Computed values

[LMBJ] cubic Cs₂F₆NaTl (Fm3̄m), neutral native sodium interstitial, simulation box of 40 atoms (remark: doubtful): calculated maximum bandgap in the neighbourhood of the Fermi energy = 4.805 eV
[HISS] chalcopyrite CuInSe2 (I-42d), Sb substituting for In, 25% Sb: calculated maximum bandgap in the neighbourhood of the Fermi energy = 0.767 eV, calculated energy of the lowest unoccupied state relative to the highest occupied state = 0.767 eV; vs measured: undoped CuInSe2 (chalcopyrite, I-42d): band gap = 1.04 eV
[DFT-HSE06] chalcopyrite As₂GeMg, tungsten atom occupying a magnesium lattice site, 1 out of 10: calculated maximum bandgap in the neighbourhood of the Fermi energy = 0.827 eV, calculated energy of the lowest unoccupied state relative to the highest occupied state = 0.827 eV
[DFT-HSE06] tetragonal La₂MoO₆ (I4₁/acd): calculated maximum bandgap in the neighbourhood of the Fermi energy = 3.998 eV, calculated energy of the lowest unoccupied state relative to the highest occupied state = 3.998 eV; vs measured: optical gap = 3.65 eV (at an unstated temperature, by reflection spectroscopy, on a powder)
[HSE06+D3(BJ)] Ga3AlSe4 (P3m1), As substituting for Se (site 5 of 8), 1 in 24: calculated maximum bandgap in the neighbourhood of the Fermi energy = 0.732 eV, calculated energy of the lowest unoccupied state relative to the highest occupied state = 0.000 eV, largest local magnetic moment (spin contribution) = 0.227 μ_B
[evGW0@r2SCAN] monoclinic ordered SiS₁.₅Se₀.₅ (Cm): calculated maximum bandgap in the neighbourhood of the Fermi energy = 4.868 eV, calculated energy of the lowest unoccupied state relative to the highest occupied state = 4.868 eV
[HSE06+D3(BJ)] orthorhombic BrCl (Cmcm): calculated maximum bandgap in the neighbourhood of the Fermi energy = 3.039 eV, calculated energy of the lowest unoccupied state relative to the highest occupied state = 3.039 eV
[DFT-HSE06] hexagonal GeI₂ (P6₃mc), lead atom occupying a germanium lattice site, 1 out of 8: calculated maximum bandgap in the neighbourhood of the Fermi energy = 2.594 eV, calculated energy of the lowest unoccupied state relative to the highest occupied state = 2.594 eV; vs measured: undoped GeI2 (P-3m1): band gap = 2.59 eV (optical measurement)
[vdW-DF3-opt2] WSeTe (Pmmn), neutral Se vacancy, 24-atom cell: calculated maximum bandgap in the neighbourhood of the Fermi energy = 0.368 eV, calculated energy of the lowest unoccupied state relative to the highest occupied state = 0.368 eV
[B3PW91] KCuSe (P63/mmc), P substituting for Se, 1 in 8 (remark: doubtful): calculated maximum bandgap in the neighbourhood of the Fermi energy = 1.319 eV
[DFT-HSE06] rhombohedral F₆NiPd (R3̄): calculated maximum bandgap in the neighbourhood of the Fermi energy = 3.074 eV, calculated energy of the lowest unoccupied state relative to the highest occupied state = 3.074 eV, largest local magnetic moment (spin contribution) = 1.774 μ_B
[DFT-r2SCAN] monoclinic Cd₂Mg₂S₅Zn (Cm): calculated maximum bandgap in the neighbourhood of the Fermi energy = 2.530 eV, calculated energy of the lowest unoccupied state relative to the highest occupied state = 2.530 eV
[DFT-PBEsol] rhombohedral AgAsO₃ (R3̄), copper atom occupying a silver lattice site, 1 out of 8: calculated maximum bandgap in the neighbourhood of the Fermi energy = 0.309 eV, calculated energy of the lowest unoccupied state relative to the highest occupied state = 0.000 eV
[r2SCAN+rVV10] monoclinic Al₅As₅InSb (Pm), silicon atom occupying an arsenic lattice site (site 2 of 5), 1 out of 20: calculated maximum bandgap in the neighbourhood of the Fermi energy = 0.869 eV, calculated energy of the lowest unoccupied state relative to the highest occupied state = 0.000 eV
[GFN1-xTB (tight binding)] monoclinic B₆P₅Sb (Cm): calculated maximum bandgap in the neighbourhood of the Fermi energy = 1.427 eV, calculated energy of the lowest unoccupied state relative to the highest occupied state = 1.427 eV
[DFT-HSE06] hexagonal Ge₃Mg₂O₈ (P6₃mc), neutral magnesium monovacancy (6-fold site), simulation box of 26 atoms: calculated maximum bandgap in the neighbourhood of the Fermi energy = 3.252 eV, calculated energy of the lowest unoccupied state relative to the highest occupied state = 0.037 eV, total magnetization of the cell = 2 μ_B, largest local magnetic moment (spin contribution) = 0.404 μ_B
[DFT-r2SCAN] Cs2CdS2 (Ibam), Cu substituting for Cd, 1 in 6 (remark: doubtful): calculated maximum bandgap in the neighbourhood of the Fermi energy = 1.879 eV
[optB88-vdW] LT-GePtTi, molybdenum atom occupying a titanium lattice site, 1 out of 8 (remark: doubtful: the moment doesn't fit the electron count, so bands are partly filled on this k-mesh): calculated maximum bandgap in the neighbourhood of the Fermi energy = 0.602 eV, calculated energy of the lowest unoccupied state relative to the highest occupied state = 0.000 eV
[DFT-r2SCAN] orthorhombic BaCl₂O₈ (Fddd), phosphorus atom occupying an oxygen lattice site (2-fold site), 1 out of 32: calculated maximum bandgap in the neighbourhood of the Fermi energy = 1.816 eV, calculated energy of the lowest unoccupied state relative to the highest occupied state = 1.364 eV
[DFT-HSE06] tetragonal CuIn₃P₂S₂ (P4̄m2), gallium atom occupying an indium lattice site (next to 2 P and 2 S), 1 out of 12: calculated maximum bandgap in the neighbourhood of the Fermi energy = 1.099 eV, calculated energy of the lowest unoccupied state relative to the highest occupied state = 1.099 eV
[r2SCAN+D3(BJ)-ATM] In7P4As3 (R3m), Cd substituting for In (site 1 of 7), 1 in 21 (remark: doubtful): calculated maximum bandgap in the neighbourhood of the Fermi energy = 0.268 eV
[DFT-HSE06] ordered Sb₂S₀.₅Te₂.₅, bismuth atom occupying a tellurium lattice site (site 3 of 3) in a sheet, 1 out of 10 (remark: doubtful: this method may have relaxed the cell to another structure than the given one): calculated maximum bandgap in the neighbourhood of the Fermi energy = 0.646 eV
[DD-r2SCANH] monoclinic ordered Mg₀.₂₅Cd₀.₇₅Te (Pm): calculated maximum bandgap in the neighbourhood of the Fermi energy = 2.368 eV, calculated energy of the lowest unoccupied state relative to the highest occupied state = 2.368 eV
[PBE0-1/3] cubic O₆OsRa₂Y (Fm3̄m), sulfur atom occupying an oxygen lattice site, 1 out of 18 (remark: not the ground state): calculated maximum bandgap in the neighbourhood of the Fermi energy = 3.159 eV, calculated energy of the lowest unoccupied state relative to the highest occupied state = 3.159 eV, total magnetization of the cell = 9 μ_B, largest local magnetic moment (spin contribution) = 1.731 μ_B
[DFT-HSE06] monoclinic AgCaS₃Y (C2/m): calculated maximum bandgap in the neighbourhood of the Fermi energy = 1.610 eV, calculated energy of the lowest unoccupied state relative to the highest occupied state = 1.610 eV
[DFT-r2SCAN] Mg2Hg2ZnS5 (Cm), neutral Hg-on-S antisite (next to 1 Hg and 3 Mg), 30-atom cell: calculated maximum bandgap in the neighbourhood of the Fermi energy = 1.041 eV, calculated energy of the lowest unoccupied state relative to the highest occupied state = 1.041 eV
[evGW0@r2SCAN] stannite Cu₂S₄SnZn, ruthenium atom occupying a tin lattice site, 1 out of 4: calculated maximum bandgap in the neighbourhood of the Fermi energy = 0.490 eV, calculated energy of the lowest unoccupied state relative to the highest occupied state = 0.490 eV
[DFT (LDA)] orthorhombic Na₂O₄Pd₃ (Immm): calculated maximum bandgap in the neighbourhood of the Fermi energy = 0.280 eV, calculated energy of the lowest unoccupied state relative to the highest occupied state = 0.280 eV
[HSEsol] tetragonal Al₂AsBP₂ (I4̄m2): calculated maximum bandgap in the neighbourhood of the Fermi energy = 1.307 eV, calculated energy of the lowest unoccupied state relative to the highest occupied state = 1.307 eV
[GAM] CaH4SeO6 (C2/c), neutral O vacancy (next to 1 Se), 24-atom cell: calculated maximum bandgap in the neighbourhood of the Fermi energy = 3.567 eV, calculated energy of the lowest unoccupied state relative to the highest occupied state = 3.567 eV
[DFT-HSE06] orthorhombic Pb₆S₅Se (Pmmm), antimony atom occupying a sulfur lattice site (site 3 of 3), 1 out of 10: calculated maximum bandgap in the neighbourhood of the Fermi energy = 0.258 eV, calculated energy of the lowest unoccupied state relative to the highest occupied state = 0.000 eV
[DFT-HSE06] ilmenite-type MgO₃Ti, iridium atom occupying a titanium lattice site, 1 out of 8: calculated maximum bandgap in the neighbourhood of the Fermi energy = 1.788 eV, calculated energy of the lowest unoccupied state relative to the highest occupied state = 1.689 eV, total magnetization of the cell = 1 μ_B, largest local magnetic moment (spin contribution) = 0.721 μ_B; vs measured: undoped MgO3Ti (R-3): band gap = 3.7 eV (298 K)